- Sb2Se2Te (space group R3m), sheet, 2 layers: PBEsol+D3(BJ) (remark: doubtful) electron affinity 5.3 eV
- sphalerite-type cadmium(II) telluride, (1 1 0) facet, 7.0 Å film: RPBE electron affinity 3.7 eV [experiment: CdTe (zinc blende, F-43m): electron affinity = 4.3 eV]
- AlIn2AsSb2 (space group P3m1), (11-20) facet, 6.7 Å film: DFT-PBE electron affinity 4.5 eV
- In2SeS (space group P3m1), sheet, 2 layers: PBE+D3(BJ) electron affinity 4.5 eV
- GeSi5 (space group I-4m2), (1 0 0) facet, 7.7 Å film, hydrogen-capped: WC electron affinity 3.6 eV
- zinc-blende ZnS (space group F-43m), (110) surface, 3.8 Å film: DFT-PBEsol electron affinity 3.2 eV [experiment: electron affinity = 3.8 eV ((110) face, photoemission ionisation energy minus band gap)]
- B2NP (space group R3m), (11-20) facet, 8.7 Å film: HSE06@PBE electron affinity 4.1 eV
- Ta2O5 (ditantalum pentoxide) (space group Cmmm), (0 1 0) facet, 19.7 Å film: LAK electron affinity 4.4 eV [experiment: Ta2O5 (phase not stated): electron affinity = 3.3 eV]